Simulation summary

| Compound | Space group | System | Functional | Remark | Result | lab value |
|---|---|---|---|---|---|---|
| Cs3TaO2S2 | Imm2 | under 1.5 GPa pressure | r2SCAN | - | lattice constant a 6.700 Å; lattice constant b 10.53 Å; lattice constant c 7.108 Å; density 4.474 g/cm³; mean distance to the nearest neighbour 2.420 Å; shortest distance from O to its first shell of neighbours 1.804 Å | - |
| LaLuCu2O2Se2 | P4mm | - | r2SCAN+D4 | without LO-TO splitting | highest zone-center phonon 498 cm-1 | - |
| Sn7S2Se2Te3 | R-3m | at the lattice parameters of Pb7S2Se2Te3 | HSE12 | - | calculated band gap 0.28 eV | - |
| ZnBiS2I | C2/m | - | r2SCAN | - | formation energy -0.59 eV/atom | - |
| Pb3CdS2Se2 | R3m | - | r2SCAN | - | calculated band gap 0.86 eV | - |
| Ru4NiPd3P4 | P-43m | - | r2SCAN | - | lattice constant a 5.510 Å; density 8.994 g/cm³; mean distance to the nearest neighbour 2.366 Å | - |
| Mg2CdZnS4 | Cm | - | DD-r2SCANH | - | calculated band gap 4.22 eV | - |
| Ti2Te | P6_3/mmc | at the lattice parameters of Pt2Te | r2SCAN | - | mean distance to the nearest neighbour 2.691 Å; mean distance from the Ti site to its 7 nearest neighbours 2.736 Å | - |
| tantalum dioxyfluoride | Imma | - | HSE06 | - | calculated band gap 4.13 eV | TaO2F (perovskite-type with empty A site, Pm-3m): band gap 4.1 eV (powder, diffuse reflectance) |
| rocksalt cadmium selenide | - | biaxial ε∥ = +1%, (001) plane | HSE12 | - | volume 23.2 Å³/atom | unstrained CdSe (P63mc): volume 28.05 Å³/atom (diffraction) |
| La2AlCd | P4/mmm | - | HSE06 | - | lowest optical phonon at the zone centre (negative if imaginary) 77.82 cm⁻¹ | - |
| Cs3Ag2Cl2Br3 | I4/mmm | +1% uniaxial strain along [110] | PBEsol | - | lowest optical phonon at the zone centre (negative if imaginary) 15.83 cm⁻¹; mean electronic relative permittivity 3.228; long-wavelength refractive index (mean over directions) 1.797 | - |
| CaLaAsS | R3m | - | HSE06 | - | calculated smallest direct gap 1.671 eV | - |
| KRb3Pd2H4 | Amm2 | ε_[010] = -1.6%, uniaxial | HSE06 | - | volume 23.4 Å³/atom | - |
| MnAg2AuS4 | I-42m | biaxial ε∥ = +1%, (001) plane | SCAN+rVV10 | - | density of states within about 0.2 eV of the Fermi level 0.480 states/eV per atom; spin polarisation near the Fermi level 49.60 %; largest spin moment on one atom 3.159 μB | - |
| ScAl2N3 | P-6m2 | ε_[1-100] = +1.5%, uniaxial | PBEsol | - | lowest optical phonon at the zone centre (negative if imaginary) 155.1 cm⁻¹ | - |
| Rb2HgGeSe4 | I-42m | biaxial ε∥ = -0.5%, (100) plane | PBEsol+D3(BJ) | - | energy relative to the unstrained cell 0.301 meV/atom; mean in-plane stress, positive in tension -0.335 GPa | - |
| Ga5NAs4 | I-4 | - | GFN1-xTB (tight binding) | - | bulk modulus 62 GPa | - |
| NaAlMo2O8 | P-3m1 | - | PBEsol | without LO-TO splitting | highest zone-center phonon 993 cm-1 | - |
| Tl2SnCd2Te4 | C2/m | - | MS0 | doubtful: it includes the strain energy of another functional's geometry | formation energy -0.29 eV/atom | - |
| MgTlO6I | P312 | - | r2SCAN | without LO-TO splitting | highest zone-center phonon 708 cm-1 | - |
| VCu3Zn2 | P4/mmm | - | HSE06 | - | density of states within about 0.4 eV of the Fermi level 0.381 states/eV per atom; highest zone-centre vibration of the computed cell 259.3 cm⁻¹ | - |
| Mg2AsN3 | Cmc2_1 | - | PET-MAD-S 1.6 (machine-learned potential) | without LO-TO splitting | highest zone-center phonon 841 cm-1 | - |
| Sc7GaN8 | Cmmm | - | PET-OMat-S (machine-learned potential) | - | lowest optical phonon at the zone centre (negative if imaginary) 102.3 cm⁻¹ | - |
| CaRuPtSi2 | I-4m2 | - | PBEsol | - | volume 16.6 Å³/atom | - |
| BeCd3S4 | P-43m | - | PBEsol | - | lowest optical phonon at the zone centre (negative if imaginary) 55.32 cm⁻¹; mean electronic relative permittivity 6.141; long-wavelength refractive index (mean over directions) 2.478; birefringence (extraordinary less ordinary index) 0.000 | - |
| NiCuIn | Imma | at the lattice parameters of NiAuIn | PBEsol | - | calculated band gap 0.00 eV | - |
| Ti2RuAl | Immm | - | MS2 | - | formation energy -0.50 eV/atom | - |
| TaIr5 | Cmmm | biaxial ε∥ = -0.75%, (001) plane | r2SCAN | - | volume 14.5 Å³/atom | - |
| RhAs2 | P21/c | - | r2SCAN | without LO-TO splitting | highest zone-center phonon 295 cm-1 | - |
| Ga5PAs4 | I-4m2 | biaxial ε∥ = +0.8%, (001) plane | PBEsol | - | energy relative to the unstrained cell 1.033 meV/atom; mean in-plane stress, positive in tension 0.926 GPa | - |
| SrIn2SnO6 | R3 | - | PBEsol | - | static dielectric constant 12.7 | - |